Simulation summary

rhombohedral Ge2BiSb3Te8 (space group R3m), under biaxial strain of -0.75% in the (0001) plane; optB88-vdW; mean atomic volume: 33.3 Å³/atom
vanadium disulfide, isolated sheet, biaxially strained in plane by +2.4%; r2SCAN; spin polarization near E_F: 10.36 %
Co2NiSi6 (space group P-3m1), -1.2% biaxial strain in the (11-20) plane; PBE; mean atomic volume: 12.7 Å³/atom
monoclinic Ag3Cu3Sn2 (space group Pm); revPBE; ΔH_f: 0.07 eV atom⁻¹
Na8InHg3Pb4 (space group P-6m2), +1.5% biaxial strain in the (0001) plane; PBEsol+D3(BJ) (remark: doubtful: it includes the strain energy of another functional's geometry); E(ε) − E(0): 17.36 meV/atom
tetragonal ordered PdGe0.5Si0.5 (space group P4mm); PBE; mean Fermi speed: 7.397 10⁵ m/s
tetragonal Li2CdV2O7 (space group I4/mmm); PBE+U; a-axis length: 3.782 Å; unit-cell parameter c: 17.61 Å
rhombohedral TiCoAl2 (space group R3m); PET-OMat-S (machine-learned potential) (remark: without LO-TO splitting); top zone-centre optical mode: 316 cm^-1
orthorhombic PdAuSn8 (space group C222), applied [001]–[100] shear of +2.25%; PET-OMAD-S (machine-learned potential); E(ε) − E(0): 1.362 meV/atom; shearing stress: 0.803 GPa
hexagonal LaPrCl6 (space group P-6), +2.4% (0001) biaxial strain, out-of-plane dimension fixed; PBEsol; mean nearest-neighbour (NN) spacing: 2.894 Å; shortest bond length from Pr to its first coordination sphere: 2.879 Å; first-shell Pr bond distance (max.): 2.972 Å
trigonal ordered Ge0.5Sn0.5HfC (space group P3m1); LDA; ΔH_f: 0.14 eV atom⁻¹
monoclinic ordered Mg0.2Cd0.6Zn0.2Te (space group Cm); SevenNet-l3i5 (machine-learned potential) (remark: without LO-TO splitting); top zone-centre optical mode: 233 cm^-1
rutile tin dioxide (space group P4_2/mnm); PBEsol (remark: doubtful); static dielectric constant: 12.3; vs measured: static permittivity = 14 (cassiterite, natural mineral, dielectric-liquid separation method)
TiWO5 (space group Pmn21); PET-OMat-S (machine-learned potential); shear modulus (VRH average): 60.09 GPa; polycrystalline Young's modulus (Hill): 160.0 GPa; highest zone-center phonon frequency of the computed cell: 945.4 cm^-1; Poisson's ratio ν_H in the Hill approximation: 0.331; polycrystalline longitudinal sound velocity: 6.609 km/s; transverse acoustic velocity v_T in polycrystalline form: 3.321 km/s
trigonal TiHf2S6 (space group P-3m1); PBE+D3(BJ); mass per unit volume: 5.401 g/cc; mean nearest-neighbour (NN) spacing: 2.497 Å; a-axis length: 3.530 Å; unit-cell parameter c: 17.02 Å; average of the 6 shortest interatomic distances from the Hf site: 2.522 Å
Pb3SnTe4 (space group Cmmm); GFN1-xTB (tight binding); shear modulus (VRH average): 54.16 GPa; polycrystalline Young's modulus (Hill): 137.6 GPa; Poisson's ratio ν_H in the Hill approximation: 0.271; polycrystalline longitudinal sound velocity: 4.373 km/s; transverse acoustic velocity v_T in polycrystalline form: 2.452 km/s; θ_D from elastic constants: 265.0 K
hexagonal VWSe4 (space group P-6m2); rSCAN (remark: doubtful: it includes the strain energy of another functional's geometry); ΔH_f: -0.72 eV atom⁻¹
trigonal Ag2PbAsI (space group P3m1), under biaxial strain of -1.5% in the (0001) plane; PBEsol; a-axis length: 4.352 Å; unit-cell parameter c: 8.044 Å; mass per unit volume: 7.864 g/cc; mean nearest-neighbour (NN) spacing: 2.714 Å; shortest bond length from I to its first coordination sphere: 2.933 Å; first-shell I bond distance (max.): 3.584 Å
CsCl-type rhodium aluminide; WC+SOC (remark: doubtful); mean Fermi speed: 5.338 10⁵ m/s
tetragonal Mg6AuAg (space group P4/mmm); PET-OMat-S (machine-learned potential); shear modulus (VRH average): 20.73 GPa; polycrystalline Young's modulus (Hill): 54.47 GPa; stiffness matrix element C11: 66.37 GPa; stiffness matrix element C12: 36.93 GPa; stiffness matrix element C13: 43.83 GPa; stiffness matrix element C33: 56.71 GPa
ordered PbS0.5Se0.5, isolated sheet, uniaxial strain of -2% in the sheet plane, transverse to the shortest primitive vector; PBEsol (remark: doubtful); ionization potential (IP): 4.16 eV
tetragonal CuTl5Se8 (space group P-42m); LDA (remark: doubtful); shear modulus (VRH average): 13.66 GPa; polycrystalline Young's modulus (Hill): 35.83 GPa; stiffness matrix element C11: 40.06 GPa; stiffness matrix element C12: 26.44 GPa; stiffness matrix element C13: 26.55 GPa; stiffness matrix element C33: 46.76 GPa
triclinic ordered Mg0.5Cd0.25Zn0.25Te (space group P1); PBE; mass per unit volume: 4.547 g/cc; mean nearest-neighbour (NN) spacing: 2.755 Å; a-axis length: 8.745 Å; lattice parameter b: 8.754 Å; unit-cell parameter c: 9.129 Å
trigonal YGaN2 (space group P3m1); MACE-MPA-0 (machine-learned potential); stiffness matrix element C44: 41.47 GPa; Poisson's ratio ν_H in the Hill approximation: 0.337; polycrystalline longitudinal sound velocity: 5.324 km/s; transverse acoustic velocity v_T in polycrystalline form: 2.643 km/s; θ_D from elastic constants: 355.4 K
cubic ordered Cd0.5Zn0.5Ga2O4 (space group F-43m), P = 20 GPa; PBEsol; lowest zone-centre optic mode frequency (negative when imaginary): 120.6 cm^-1; mean electronic dielectric constant ε_∞: 4.121; mean long-wavelength refractive index: 2.030; signed birefringence (n_ε − n_ω): 0.000
monoclinic ordered CuGa0.5Al0.5O2 (space group C2/m), under biaxial strain of -1% in the (001) plane; PBE (remark: doubtful); mean in-plane stress (negative in compression): -3.709 GPa
orthorhombic Fe3CoPdNi7 (space group Pmm2), under biaxial strain of -0.75% in the (001) plane; PBEsol; first-shell Fe bond distance (max.): 2.587 Å; (001) out-of-plane strain: 0.887 %
monoclinic Pb7Bi4Se13 (space group C2/m), +0.5% strain applied along the [100] axis; GFN1-xTB (tight binding); mean atomic volume: 26.1 Å³/atom; vs measured: unstrained Pb7Bi4Se13 (C2/m): volume = 28.43 Å³/atom (100 K, diffraction)
monoclinic Fe2CoCu (space group P2/m), in the Fe2CoPd lattice; PBE; magnetic moment: 1.76 μB/atom
YSi2 (space group P6/mmm), +3% biaxial strain in the (0001) plane; PBEsol; a-axis length: 4.192 Å; unit-cell parameter c: 3.807 Å; mass per unit volume: 4.159 g/cc; mean nearest-neighbour (NN) spacing: 2.640 Å; shortest bond length from Y to its first coordination sphere: 3.079 Å; first-shell Y bond distance (max.): 3.079 Å; vs measured: unstrained YSi2 (P6/mmm): a = 3.83, c = 4.14 Å (diffraction); unstrained YSi2 (hexagonal, P6/mmm): density = 4.265 g/cm³ (X-ray)
ordered Bi2S1.5Te1.5, isolated sheet; PBEsol; computed VBM–CBM gap: 0.39 eV
tetragonal TiGeO4 (space group P-42_1m); HSEsol; computed VBM–CBM gap: 3.13 eV